DFT results

Li3Sb (space group Fm-3m) (+1.6% uniaxial strain along [110]) was studied in DFT-PBEsol, where its CBM effective mass equals 0.37 m_0.

Within optB88-vdW, HfNb₂N₃ (space group I4/mmm) is found to have a N(E) within ~0.2 eV of E_F of 0.372 states/eV per atom.

In the lab, unstrained ZnO (P63mc) shows a hole mass of 0.59 m_e (overall value). Within DFT-PBEsol, zinc-blende ZnO (+2.4% uniaxial strain along [110], other dimensions held) is found to have a harmonic mean of the directional hole effective masses of 0.328 m_0, an E_strain of 3.480 meV/atom and a uniaxial tensile stress (negative in compression) of 5.135 GPa.

Within rSCAN, half-Heusler TiNiGe (space group F-43m) is found to have an atomic volume of 14.7 Å³ per atom.

Mo2AsP (space group P-6m2) was studied in DFT-r2SCAN, where its bulk resistivity × MFP, directional mean equals 11.62 10⁻¹⁶ Ω m², its ρλ figure of merit for basal-plane transport equals 13.28 10⁻¹⁶ Ω m², its ρ_0λ along c equals 9.292 10⁻¹⁶ Ω m², its ν (Hill average) equals 0.245, its isotropic aggregate V_P equals 6.894 km s⁻¹ and its v_t (polycrystal) equals 4.005 km s⁻¹.

Experiment gives AlP (F-43m) a band gap of 2.45 eV (300 K, indirect absorption edge). Within DFT (LDA), wurtzite AlP is found to have a calculated band-gap energy of 1.79 eV.

Within DFT-PBEsol, IrF₃ (space group R3̄c) is found to have an elastic tensor component C13 of 57.38 GPa, an elastic tensor component C33 of 97.70 GPa, an elastic tensor component C44 of 54.55 GPa, a ν (Hill average) of 0.303, an isotropic aggregate V_P of 3.477 km s⁻¹ and a v_t (polycrystal) of 1.849 km s⁻¹.

InBN2 (space group P-4m2) (-3% biaxial strain in the (001) plane, other dimensions held) was studied in HSE06@PBE, where its calculated band-gap energy equals 2.10 eV.

Within PW91, GaAl3N4 (space group P3m1) is found to have a harmonic mean of the directional hole effective masses of 0.716 m_0.

When ZnAl2O4 (Fd-3m) is measured, the highest zone-centre phonon is 758 cm⁻¹ (single crystal, Raman). gahnite (ZnAl₂O₄) was studied in DFT-PBEsol (remark: without LO-TO splitting), where its maximum zone-center phonon frequency (no LO-TO splitting) equals 754 cm^-1.

Within DFT (LDA), SnSi₃ (space group R3m) is found to have an atomic volume of 22.8 Å³ per atom.

Rb₆TeSe₂ (space group Immm) was studied in DFT (LDA) (remark: doubtful: it includes the strain energy of another functional's geometry), where its E_form equals -1.06 eV per atom.

When LiI (Fm-3m) at ambient pressure is measured, the volume is 27.00 Å³/atom (diffraction). LiI (space group Fm-3m) (at 2 GPa) was studied in DFT-r2SCAN, where its atomic volume equals 25.0 Å³ per atom.

Within WC, LaPb3 (space group Pm-3m) is found to have a N(E) within ~0.4 eV of E_F of 0.606 states/eV per atom.

In experiments on AlN (P63mc) at ambient pressure, the electron mobility is 426 cm²/(V s) and the hole mobility is 14 cm²/(V s) (298 K). In experiments on AlN (wurtzite, P63mc) at ambient pressure, the hole mobility is 14 cm²/(V s) (highest value) and the hole mobility is 14 cm²/(V s) (300 K, intrinsic). Within PBEsol on HSE06 bands + SOC, wurtzite AlN (at 4 GPa) is found to have a 300 K electron mobility averaged over x, y and z of 705.8 cm²/Vs, a basal-plane electron mobility at room temperature of 825.9 cm²/Vs, an electron mobility parallel to c at room temperature of 465.6 cm²/Vs, a μ_h (300 K, directional average) of 65.66 cm²/Vs, a hole mobility perpendicular to the c axis at room temperature of 26.87 cm²/Vs and a c-axis hole mobility at room temperature of 143.2 cm²/Vs.

In the lab, GaAs (F-43m) shows a band gap of 1.42 eV (sphalerite, 298 K). Within B3LYP, zinc-blende GaAs is found to have a calculated minimum direct band gap of 1.470 eV.

Hg₂ZnS₃ (space group P3m1) was studied in DFT (LDA), where its atomic volume equals 22.5 Å³ per atom.

Experiment gives NiAl (Pm-3m) a = 2.875 Å (polycrystal, X-ray diffraction) and a density of 5850 kg/m³. Within DFT-PBEsol, B2 NiAl is found to have a unit-cell parameter a of 2.863 Å, a calculated density of 6.064 g/cm3, an average nearest-neighbor distance ⟨d_NN⟩ of 2.479 Å, a shortest Al–neighbor distance in the first coordination shell of 2.479 Å and a longest Al–X distance (X = first-shell neighbor) of 2.479 Å.

Measurements on ScAs (Fm-3m) find a volume of 20.39 Å³/atom (diffraction). Within MACE-MPA-0 (machine-learned potential), rock-salt ScAs is found to have an atomic volume of 20.7 Å³ per atom.

Experiment gives TaC (Fm-3m) at ambient pressure a = 4.452 Å. Experiment gives TaC (face-centred cubic, Fm-3m) at ambient pressure a density of 14.3 g/cm³. cubic TaC (at 2.5 GPa) was studied in DFT-PBEsol, where its unit-cell parameter a equals 4.429 Å, its calculated density equals 14.76 g/cm3, its average nearest-neighbor distance ⟨d_NN⟩ equals 2.214 Å, its shortest Ta–neighbor distance in the first coordination shell equals 2.214 Å, its longest Ta–X distance (X = first-shell neighbor) equals 2.214 Å and its volumetric change equals -0.712 %.

Within PET-MAD-S 1.6 (machine-learned potential), rock-salt TiC (-1.5% uniaxial strain along [111]) is found to have an E_strain of 3.003 meV/atom and a uniaxial tensile stress (negative in compression) of -6.163 GPa.

Within PW91, InGaB₂N₄ (space group I4̄) is found to have a harmonic mean of the directional hole effective masses of 1.108 m_0.

Within GW (G₀W₀@PBEsol), ScInAlN₃ (space group P3m1) (+1% uniaxial strain along [0001]) is found to have a calculated band-gap energy of 2.92 eV.

perovskite Ti₃AlC was studied in DFT-PBEsol, where its atomic volume equals 14.2 Å³ per atom.

rock-salt ScSe was studied in DFT-PBEsol (remark: without LO-TO splitting), where its maximum zone-center phonon frequency (no LO-TO splitting) equals 247 cm^-1.

ScInN₂ (space group R3m) (at 10 GPa) was studied in DFT-PBEsol, where its unit-cell parameter a equals 3.423 Å, its lattice constant c equals 16.49 Å, its calculated density equals 5.593 g/cm3, its average nearest-neighbor distance ⟨d_NN⟩ equals 2.062 Å, its shortest N–neighbor distance in the first coordination shell equals 2.038 Å and its longest N–X distance (X = first-shell neighbor) equals 2.123 Å.

layered α-LiAlO₂ (+0.8% biaxial strain in the (11-20) plane) was studied in HSE06@PBE, where its calculated minimum direct band gap equals 8.210 eV.

Within DFT-r2SCAN, RuAgRh₂ (space group P3m1) is found to have an E_form of 0.22 eV per atom.

Experimentally, unstrained BP (F-43m) has a band gap of 2.0 eV (300 K). Within HSE06@PBE, c-BP (-0.75% uniaxial strain along [111]) is found to have a calculated band-gap energy of 1.91 eV.

Within TPSS, Al₃PAs₂ (space group P3m1) is found to have a calculated minimum direct band gap of 2.383 eV.

LiBPbO₄ (space group I4̄) was studied in HSE06@PBE, where its calculated band-gap energy equals 2.85 eV.

Measurements on ScAu (Pm-3m) find a volume of 19.14 Å³/atom (diffraction). Within PET-MAD-S 1.6 (machine-learned potential), B2 ScAu is found to have an atomic volume of 19.5 Å³ per atom.